First-principles data

Ta2Zn3O8 (C2/c, no. 15), Au_Zn (site 2 of 2), site fraction 1/6 by LDA (remark: doubtful) -> theoretical max. energy gap near EF 1.840 eV; vs measured: undoped Ta2Zn3O8 (C2/c): band gap 4.5 eV (powder, UV-Vis diffuse reflectance)